- A15 Cr3Pt: SCAN atomic volume 12.1 A^3/atom; vs observed: volume = 13.08 Å³/atom (diffraction)
- Bi2STeF2 (space group P3m1): optPBE-vdW atomic volume 25.1 A^3/atom